crystal & space group & system & lab value & method & result \\
\hline
CuLi$_{2}$AsS$_{4}$ & I$\bar{4}$2m, tetragonal & - & - & HSE & computed smallest direct gap 2.397 eV \\
SiO2 & P21 & at 4 GPa & SiO2 (P42/mnm) at ambient pressure: optical gap = 8.75 eV (single crystal, 290 K, optical absorption threshold) & HSE & computed smallest direct gap 7.708 eV \\
SnLiBr$_{3}$ & P2$_{1}$/m, monoclinic & - & - & r²SCAN & computed smallest direct gap 3.053 eV \\
ZnHgPb$_{4}$Te$_{6}$ & P3m1, trigonal & - & - & B3LYP & computed smallest direct gap 1.364 eV \\
MgCd$_{5}$Se$_{3}$Te$_{3}$ & P3m1, trigonal & - & - & GGA-PBEsol & computed smallest direct gap 0.237 eV \\
Ba$_{2}$SeH$_{2}$ & P$\bar{3}$m1, trigonal & at 4 GPa & - & r²SCAN & computed smallest direct gap 2.440 eV \\
Cs$_{2}$GeP$_{2}$ & Ibam, orthorhombic & -3.6% biaxial strain in the (100) plane, other dimensions held & - & HSEsol+SOC & computed smallest direct gap 2.251 eV; strain energy 19.28 meV per atom; mean in-plane stress (negative in compression) -2.802 GPa \\
Cs2AgAs & Cmcm & - & - & HISS+SOC & computed smallest direct gap 1.801 eV \\
Sn$_{2}$BaTl$_{2}$Te$_{4}$ & C2/m, monoclinic & - & - & DD-RSH-CAM & computed smallest direct gap 1.120 eV \\
ferroelectric TaLiO$_{3}$ & - & +1.6% biaxial strain in the (10-10) plane & unstrained TaLiO3 (R3c): smallest direct gap = 4.9 eV (298 K) & r2SCAN+D3(BJ) & computed smallest direct gap 4.256 eV \\
Si$_{4}$C$_{3}$Ge & I$\bar{4}$2m, tetragonal & +0.8% uniaxial strain along [001] & - & mBJ & computed smallest direct gap 0.880 eV \\
ZrMgNa$_{2}$Se$_{4}$ & P2/m, monoclinic & -0.5% biaxial strain in the (010) plane & - & HSE & computed smallest direct gap 1.496 eV \\
AgNCO & Cmcm, orthorhombic & - & - & r2SCAN+D3(BJ) & computed smallest direct gap 2.582 eV \\
Sr$_{3}$BN$_{3}$ & P4/mmm, tetragonal & on the lattice of Ca3BN3 & - & TASK & computed smallest direct gap 1.431 eV \\
MgZnO2 & P4/nmm & - & MgZnO2 (alloy, P63mc): band gap = 4.5 eV (film) & HSE & computed smallest direct gap 4.743 eV \\
B$_{5}$N$_{3}$P$_{2}$ & Imm2, orthorhombic & - & - & r²SCAN & computed smallest direct gap 0.398 eV \\
HfSSe & P$\bar{3}$m1, trigonal & - & - & HSE06+D3(BJ) & computed smallest direct gap 2.313 eV \\
CdSiP$_{2}$ & I$\bar{4}$2d, tetragonal & +1% uniaxial strain along [100] & unstrained CdSiP2 (chalcopyrite, I-42d): smallest direct gap = 2.71 eV (90 K, thermoreflectance) & HSE & computed smallest direct gap 1.976 eV; strain energy 0.566 meV per atom; uniaxial normal stress (compression negative) 0.860 GPa \\
CdPb$_{3}$SSe$_{3}$ & Imm2, orthorhombic & -1% biaxial strain in the (001) plane & - & HSE12 & computed smallest direct gap 1.730 eV \\
ZnCu$_{2}$GeS$_{2}$Se$_{2}$ & Fmm2, orthorhombic & on the lattice of Cu2ZnSiS2Se2 & ZnCu2GeS2Se2 (alloy, I-4): band gap = 1.69 eV (film, external quantum efficiency edge) & HSE & computed smallest direct gap 1.262 eV \\
rocksalt MgSe & Fm$\bar{3}$m, cubic & -4.5% uniaxial strain along [111], other dimensions held & unstrained MgSe (zinc blende, F-43m): band gap = 4.05 eV (300 K) & r²SCAN & computed smallest direct gap 3.428 eV \\
GaSr$_{2}$O$_{3}$H & I4mm, tetragonal & - & - & r2SCAN+D3(BJ) & computed smallest direct gap 3.749 eV \\
Ru$_{2}$ZrSi & Fm$\bar{3}$m, cubic & at 3 GPa & - & LC-ωPBE & computed smallest direct gap 5.221 eV \\
YScIn2N4 & R-3m & +1.6% uniaxial strain along [0001], other dimensions held & - & TASK & computed smallest direct gap 2.932 eV \\